First-principles data

## CsCl-type AlIr, uniaxially strained by -1% along [111]
LDA results
a: 2.973 Å
density ρ: 13.85 g cm⁻³
avg. NN distance rNN: 2.553 Å
d_min(Ir–first shell): 2.553 Å
longest Ir–neighbour distance in the first coordination sphere: 2.582 Å
mean transverse strain ε_trans: 0.270 %
measured: unstrained AlIr (B2, Pm-3m): a = 2.987 Å (Ir-rich, nominal 49 at.% Al, powder metallurgy alloy, XRD); unstrained AlIr (Pm-3m): density 13.709 g/cm³ (X-ray)

## monoclinic MgV2O6 (magnesium vanadium oxide) [C2/m]
PBEsol results
a: 9.872 Å
cell length b: 3.461 Å
c-axis lattice parameter: 7.001 Å
density ρ: 3.116 g cm⁻³
avg. NN distance rNN: 1.737 Å
∠(a, c) of the conventional cell: 98.07 deg
measured: a = 9.279, b = 3.502, c = 6.731 Å (powder, X-ray diffraction, on the paper's own axes)

## PbZrNSb [P3m1]
PBE results
a: 3.505 Å
c-axis lattice parameter: 9.137 Å
density ρ: 7.417 g cm⁻³
avg. NN distance rNN: 2.482 Å

## rhombohedral Li2TaNbO6 (lithium tantalum niobium oxide) [R3], (0001) in-plane biaxial strain of -1.5%
PBEsol results
a: 5.123 Å
c-axis lattice parameter: 14.26 Å
density ρ: 5.897 g cm⁻³
avg. NN distance rNN: 1.934 Å
d_min(Nb–first shell): 1.886 Å
longest Nb–neighbour distance in the first coordination sphere: 2.104 Å

## NbReS4, sheet
PBE results
a: 3.209 Å
cell length b: 5.562 Å
avg. NN distance rNN: 2.411 Å
out-of-plane distance between the outermost atoms: 3.196 Å
d_min(Nb–first shell): 2.450 Å
longest Nb–neighbour distance in the first coordination sphere: 2.464 Å

## trigonal Cu4InGa3O8 (copper indium gallium oxide) [P-3m1], (0001) in-plane biaxial strain of -3%
PBE results
a: 3.010 Å
c-axis lattice parameter: 23.60 Å
density ρ: 6.332 g cm⁻³
avg. NN distance rNN: 1.915 Å
d_min(Cu–first shell): 1.866 Å
longest Cu–neighbour distance in the first coordination sphere: 1.874 Å

## cubic Gd4CdCoS8 (gadolinium cadmium cobalt sulfide) [F-43m]
PBE+U results
a: 11.23 Å

## trigonal Hg2SSe [P3m1], (0001) in-plane biaxial strain of -2.4%
PBEsol results
a: 4.152 Å
c-axis lattice parameter: 7.123 Å
density ρ: 7.999 g cm⁻³
avg. NN distance rNN: 2.557 Å
d_min(S–first shell): 2.523 Å
longest S–neighbour distance in the first coordination sphere: 2.553 Å